How well do first-principles methods describe KSrNb2O6F (Immm)?

Volume. Calculations give 15.11 Å³/atom with r²SCAN. Experiment gives 15.00 Å³/atom (298 K, diffraction).